{"formula": "Cs3NbPo4", "sg": "I-43m", "xc": "DFT-HSE06", "computed E_gap [eV]": 1.73}
{"formula": "NbNi(110) slab", "sg": "P4/mmm, no. 123", "case": "13.4 Å slab", "xc": "DFT-r2SCAN", "computed E_gap [eV]": 0.00}
{"formula": "ordered Mg0.5Zn0.5O", "sg": "Pmc21, no. 26", "xc": "HSE06@PBE", "computed E_gap [eV]": 3.89, "observed": "Mg0.5Zn0.5O (alloy, P63mc): band gap 4.5 eV (film)"}
{"formula": "La6CN2", "sg": "P-1", "case": "(001) surface, 8.3 Å film", "xc": "DFT-HSE06", "computed E_gap [eV]": 0.00}
{"formula": "BaCdS2(001) slab", "sg": "Pnma, no. 62", "case": "6.9 Å slab", "xc": "DFT-HSE06", "computed E_gap [eV]": 3.18}
{"formula": "NiZrGeAs(100) slab", "sg": "P4/nmm, no. 129", "case": "5.6 Å slab", "xc": "DFT-PBEsol", "computed E_gap [eV]": 0.00}
{"formula": "1T-tantalum carbosulfide", "case": "two-dimensional (2D) nanosheet, 1-layer slab", "xc": "TM", "computed E_gap [eV]": 0.00}
{"formula": "SrPdP", "sg": "Amm2, no. 38", "xc": "DFT (LDA)", "computed E_gap [eV]": 0.00}
{"formula": "In2B2PAs3", "sg": "P-4m2, no. 115", "xc": "MS-PBEl", "computed E_gap [eV]": 0.19}
{"formula": "TiAuZn2(110) slab", "sg": "F-43m, no. 216", "case": "6.6 Å slab", "xc": "BEEF-vdW", "computed E_gap [eV]": 0.00}
{"formula": "Li2PdBr6", "sg": "P-31m, no. 162", "case": "two-dimensional (2D) nanosheet, 3 ML", "xc": "DFT-r2SCAN", "computed E_gap [eV]": 1.49}
{"formula": "α-Zr2N2S(11-20) slab", "case": "5.4 Å slab", "xc": "HSE03", "computed E_gap [eV]": 1.50, "observed": "Zr2N2S (P63/mmc): optical gap 2.9 eV (film, nanostructure, 99 nm, ellipsometry)"}
{"formula": "KTiS2", "sg": "R3m, no. 160", "xc": "OFR2", "computed E_gap [eV]": 0.00}
{"formula": "Au3Ag6In2", "case": "(001) thin film, thickness: approx. 10 Å, indexing: ordered cell, substitution: Bi for outermost Ag", "xc": "DFT-HSE06", "computed E_gap [eV]": 0.00}
{"formula": "ZrIr2Si(001) slab", "sg": "Cmcm, no. 63", "case": "3.4 Å slab", "xc": "DFT-HSE06", "computed E_gap [eV]": 0.00}
{"formula": "SiGe", "sg": "P4122", "case": "(001) surface, 9.7 Å film, hydrogen-capped", "xc": "DFT-HSE06", "computed E_gap [eV]": 1.92, "observed": "Si0.5Ge0.5 (alloy, amorphous): optical gap 1.45 eV (film, hydrogenated a-Si,Ge:H, about 50 at.% Ge, glow discharge, Tauc plot)"}
{"formula": "YCuPb", "case": "(10-10) thin film, thickness: approx. 8 Å", "xc": "DFT-HSE06", "computed E_gap [eV]": 0.00}
{"formula": "La2PtAs(010) slab", "sg": "Cmcm, no. 63", "case": "11.8 Å slab", "xc": "DFT-r2SCAN", "computed E_gap [eV]": 0.00}
{"formula": "TiSnPt2Se8", "sg": "Cm, no. 8", "xc": "DFT-r2SCAN", "computed E_gap [eV]": 0.58}
{"formula": "Pd2Ag5(001) slab", "sg": "C2/c, no. 15", "case": "3.7 Å slab", "xc": "DFT-r2SCAN", "computed E_gap [eV]": 0.00}
{"formula": "Sr2ScBiO6", "sg": "R-3", "case": "(11-20) surface, 11.6 Å film", "xc": "HSEsol", "computed E_gap [eV]": 2.86}
{"formula": "Cd2TaNbO7", "sg": "Cm, no. 8", "xc": "mBJ", "computed E_gap [eV]": 4.55}
{"formula": "Hf2CrRh(110) slab", "sg": "P4/mmm, no. 123", "case": "6.8 Å slab", "xc": "DFT-HSE06", "computed E_gap [eV]": 0.00}
{"formula": "Ag2AuGaF6", "sg": "C2/m, no. 12", "xc": "DFT-HSE06", "computed E_gap [eV]": 3.07}